DFT results

Crystal	Symmetry	Case	Method	Remark	Result	expt.
SnMnAg<sub>2</sub>S<sub>4</sub>	#121	+2% biaxial strain in the (001) plane	DFT-PBEsol	-	highest spin magnetic moment among all atomic sites 4.108 Bohr magnetons; strain energy 2.629 meV atom⁻¹; average in-plane stress (tensile positive) 0.966 GPa	-
Zn<sub>2</sub>MgSe<sub>3</sub>	#156	on the lattice of MgZn2S3	revPBE	-	calculated band gap 2.26 eV	-
Ge<sub>3</sub>C	#10	-	DFT-PBEsol	-	electronic density of states near the Fermi level (within about 0.2 eV) 0.161 states/eV per atom	-
MoTaTe<sub>4</sub>	-	2D slab	DFT-PBEsol	doubtful: it includes the strain energy of another functional's geometry	E<sub>f</sub> -0.25 eV/atom	-
Al<sub>2</sub>InSb<sub>3</sub>	#156	-	GLLB-SC	-	average electron effective mass 0.06 m_0	-
AgRu	#123	-	DFT-PBEsol	-	electronic density of states near the Fermi level (within about 0.2 eV) 1.379 states/eV per atom; average Fermi velocity 3.734 10⁵ m/s	-
Al<sub>2</sub>Ba	#227	-	vdW-DF-cx	-	Poisson's ratio ν<sub>H</sub> in the Hill approximation 0.209; polycrystalline P-wave velocity 4.595 km s⁻¹; transverse wave speed c<sub>T</sub> in a polycrystalline solid 2.786 km s⁻¹; θ<sub>D</sub>^el 313.7 K	-
wurtzite gallium(III) antimonide	-	-3% biaxial strain in the (10-10) plane	PBE+D3(BJ)	without LO-TO splitting	maximum zone-center phonon frequency (no LO-TO splitting) 239 cm⁻¹	unstrained GaSb (zinc blende, F-43m): highest zone-centre phonon = 225.6 cm⁻¹ (Raman scattering)
Ni<sub>4</sub>CoSi<sub>10</sub>	#12	+1% biaxial strain in the (001) plane	DFT-PBE	-	volume per atom 13.4 A^3/atom	-
AlIn<sub>3</sub>N<sub>4</sub>	#6	-2% uniaxial strain along [100]	DFT-PBEsol	-	average electron effective mass 0.08 m_0	-
divanadium trioxide	#166	-	DFT-PBE	-	a-axis lattice constant 6.050 Å; unit-cell edge length c 8.938 Å; theoretical density 2.635 g/cm3; mean nearest-neighbour distance 1.774 Å	V2O3 (corundum, R-3c): density = 4.87 g/cm³ (given as specific gravity)
cadmium gallium sulfide	#227	-	DFT-PBEsol	-	lowest optical-branch frequency at the BZ center (negative for an imaginary mode) 67.79 cm⁻¹; average high-frequency dielectric constant 7.935; directionally averaged long-wavelength refractive index 2.817; linear birefringence (e-ray index minus o-ray index) 0.000	CdGa2S4 (I-4): electronic permittivity = 6.2 (along c, 300 K), refractive index = 2.3 (single crystal, at 500 nm, in the basal plane)
HfSeTe	-	2D slab	HSEsol	-	E<sub>vac</sub> − E<sub>VBM</sub> 5.08 eV	-
TiO2(B)	C2/m	+1.5% uniaxial strain along [010], other dimensions held	Buckingham (force field)	-	strain energy 2.829 meV atom⁻¹; σ (uniaxial, tension positive) 4.934 GPa	-
SrTi2HfO6	P4/mmm	-	DFT-HSE06	-	calculated band gap 0.00 eV	-
NbTiO<sub>4</sub>	#65	-	DFT-PBE	-	volume per atom 11.4 A^3/atom	-
In3AlO6	R3	-	BLYP	-	average electron effective mass 0.23 m_0	-
Cu<sub>5</sub>W	#167	-	DFT-r2SCAN	-	electronic density of states near the Fermi level (within about 0.4 eV) 0.644 states/eV per atom	-
CsCdBr3	P63/mmc	+1.8% shear strain between [11-20] and [1-100]	HSE06@PBE	-	calculated band gap 3.99 eV	unstrained CsCdBr3 (P63/mmc): optical gap = 4.1 eV (experimental value quoted from earlier work)
GeSi<sub>4</sub>C<sub>5</sub>	#44	on the lattice of SnSi4C5	GFN1-xTB (tight binding)	doubtful	hole effective mass (harmonic mean over directions) 0.704 m_0	-
In5GaAs6	P-4m2	on the lattice of In5GaSb6	PBE0	doubtful: the run may have ended in a false, metastable or unconverged electronic or spin state	calculated E<sub>g</sub>^dir 0.545 eV	-
cubic strontium titanium trioxide	#221	-1% uniaxial strain along [110]	PW91	doubtful	hole effective mass (harmonic mean over directions) 1.181 m_0	-
GaAgSi	#216	-	PET-OMat-S (machine-learned potential)	-	elastic constant C<sub>11</sub> 71.21 GPa; elastic constant C<sub>12</sub> 56.50 GPa; elastic constant C<sub>44</sub> -10.47 GPa	-
CdSnO<sub>2</sub>	#99	at 6 GPa	DFT (LDA)	-	volume per atom 14.0 A^3/atom	-
HSnPO<sub>3</sub>	-	2D slab	LAK	-	E<sub>vac</sub> − E<sub>VBM</sub> 6.20 eV	-
Ir<sub>3</sub>PdGeSi	#51	-	PET-OMAD-S (machine-learned potential)	-	volume per atom 14.1 A^3/atom	-
RhBaSrO<sub>4</sub>	#107	+2.4% biaxial strain in the (001) plane	DFT-PBEsol	-	strain energy 13.41 meV atom⁻¹; average in-plane stress (tensile positive) 5.845 GPa	-
GaHg<sub>2</sub>AgS<sub>4</sub>	#31	-	DFT-r2SCAN	doubtful	volume per atom 23.8 A^3/atom	-
Al<sub>4</sub>Ga<sub>3</sub>P<sub>2</sub>As<sub>5</sub>	#8	-3% biaxial strain in the (010) plane, other dimensions held	DFT-PBEsol	-	average electron effective mass 0.32 m_0	-
GeTaCSn	#25	at 10 GPa	DFT-PBE	-	volume per atom 18.3 A^3/atom	-
NbHf<sub>3</sub>O<sub>8</sub>	#25	-	DFT-r2SCAN	-	calculated band gap 0.00 eV	-
Hf<sub>2</sub>PbBaO<sub>6</sub>	#123	-	SevenNet-0 (machine-learned potential)	-	lowest optical-branch frequency at the BZ center (negative for an imaginary mode) -85.84 cm⁻¹	-